Simulation summary

With PBE+U+D3, we obtain for CsAgO [Cmcm] (remark: without LO-TO splitting) a top zone-centre optical mode of 488 cm^-1.
Calculations on a 2D sheet of Hf3S5Se with r2SCAN (remark: without LO-TO splitting) yield a top zone-centre optical mode of 324 cm^-1.
Calculations on NiCoCu4Al6 [P2/m] with SevenNet-l3i5 (machine-learned potential) (remark: without LO-TO splitting) yield a top zone-centre optical mode of 460 cm^-1.
Calculations on MgSn5O6 [Cm] with SevenNet-l3i5+D3(BJ) (machine-learned potential) (remark: without LO-TO splitting) yield a top zone-centre optical mode of 518 cm^-1.
With PBE, we obtain for La4SbBi3 [Pm-3m] (remark: without LO-TO splitting) a top zone-centre optical mode of 117 cm^-1.
With PBEsol, we obtain for a 2D sheet of ordered In0.75Ga0.25Se0.75S0.25 (in-plane εxx = εyy = -1.5%) (remark: without LO-TO splitting) a top zone-centre optical mode of 306 cm^-1.
With LDA, we obtain for a 2D sheet of VS2 (vanadium disulfide) (remark: without LO-TO splitting) a top zone-centre optical mode of 464 cm^-1.
Calculations on TiVGe4 [F222] with PET-OMAD-S (machine-learned potential) (remark: without LO-TO splitting) yield a top zone-centre optical mode of 331 cm^-1.
Calculations on BaB6 (barium hexaboride) [Pm-3m] with revPBE+D3(BJ) (remark: without LO-TO splitting) yield a top zone-centre optical mode of 1162 cm^-1.
Calculations on AgNi3Al4 [P4/mmm] with PET-OMat-S (machine-learned potential) (remark: without LO-TO splitting) yield a top zone-centre optical mode of 352 cm^-1.
With MACE-MPA-0 (machine-learned potential), we obtain for Ge3N4 (germanium nitride) [I-43d] (lattice fixed to that of Zr3N4) (remark: without LO-TO splitting) a top zone-centre optical mode of 850 cm^-1. As measured, unstrained Ge3N4 (Fd-3m) has a highest zone-centre phonon of 854 cm⁻¹ (polycrystal, Raman).
Calculations on hcp Fe [P63/mmc] with PBE (remark: doubtful; without LO-TO splitting) yield a top zone-centre optical mode of 324 cm^-1.
Calculations on HfNb5N6 [P-6m2] with PET-MAD-S 1.6 (machine-learned potential) (remark: without LO-TO splitting) yield a top zone-centre optical mode of 681 cm^-1.
With PET-MAD-S 1.6 (machine-learned potential), we obtain for ordered YAl0.5In0.5N2 [I-4m2] (remark: without LO-TO splitting) a top zone-centre optical mode of 608 cm^-1.
With PBEsol, we obtain for rock-salt lutetium bismuthide [Fm-3m] (ε_[111] = +1.6%, uniaxial) (remark: without LO-TO splitting) a top zone-centre optical mode of 121 cm^-1.
Calculations on VMoN2 [P-3m1] (under biaxial strain of +3% in the (0001) plane, other dimensions fixed) with PBEsol (remark: without LO-TO splitting) yield a top zone-centre optical mode of 585 cm^-1.
Calculations on ordered NiGe0.25Si0.75 [Pm] with GFN1-xTB (tight binding) (remark: doubtful: it relaxed to a cell whose proportions differ from the given one's by over 8%; without LO-TO splitting) yield a top zone-centre optical mode of 296 cm^-1.
With PET-OMat-S (machine-learned potential), we obtain for Ni4Cu3In7 [P3m1] (remark: without LO-TO splitting) a top zone-centre optical mode of 264 cm^-1.
Calculations on L10 PtZn [P4/mmm] (+1% biaxial strain in the (001) plane) with PBE (remark: without LO-TO splitting) yield a top zone-centre optical mode of 188 cm^-1.
Calculations on Fe2CoNiB2 [Pma2] with PET-OMat-S (machine-learned potential) (remark: without LO-TO splitting) yield a top zone-centre optical mode of 530 cm^-1.
With PET-OMat-S (machine-learned potential), we obtain for ordered Ba0.5Sr0.5ZrO3 [Fm-3m] (remark: without LO-TO splitting) a top zone-centre optical mode of 797 cm^-1.
With PBEsol, we obtain for Na2PbSn [P63/mmc] (remark: without LO-TO splitting) a top zone-centre optical mode of 174 cm^-1.
With PET-OMAD-S (machine-learned potential), we obtain for Mg4PBr5 [P-62m] (lattice fixed to that of Mg4PCl5) (remark: without LO-TO splitting) a top zone-centre optical mode of 434 cm^-1.
With LDA, we obtain for ordered Mg0.5Hg0.5S [R3m] (remark: without LO-TO splitting) a top zone-centre optical mode of 341 cm^-1.
Calculations on ordered MgS0.5Se0.25Te0.25 [P3m1] with PBEsol (remark: without LO-TO splitting) yield a top zone-centre optical mode of 382 cm^-1.
With PET-OMAD-S (machine-learned potential), we obtain for Zr3Si3N8 [P-6] (remark: without LO-TO splitting) a top zone-centre optical mode of 942 cm^-1.
Calculations on TaP [I41md] (-2.4% uniaxial strain along [100], other dimensions held) with PET-OMAD-S (machine-learned potential) (remark: without LO-TO splitting) yield a top zone-centre optical mode of 407 cm^-1. In the lab, unstrained TaP (I41md) shows a highest zone-centre phonon of 411 cm⁻¹ (single crystal, Raman at room temperature).
With MACE-MPA-0 (machine-learned potential), we obtain for K2TeI6 (potassium hexaiodotellurate) [Fm-3m] (remark: without LO-TO splitting) a top zone-centre optical mode of 153 cm^-1.
With LDA, we obtain for ordered Mg0.75Zn0.25Se [P4/mmm] (remark: without LO-TO splitting) a top zone-centre optical mode of 250 cm^-1.
Calculations on PtSO [R3m] with PBE+D3(BJ) (remark: without LO-TO splitting) yield a top zone-centre optical mode of 447 cm^-1.
Calculations on Ge5Si7 [P3m1] with SevenNet-l3i5 (machine-learned potential) (remark: without LO-TO splitting) yield a top zone-centre optical mode of 441 cm^-1.
With PW91, we obtain for β-copper(I) chloride (-1% (0001) biaxial strain) (remark: without LO-TO splitting) a top zone-centre optical mode of 250 cm^-1. Experiment gives unstrained CuCl (F-43m) a highest zone-centre phonon of 166 cm⁻¹ (4.2 K, inelastic neutron scattering).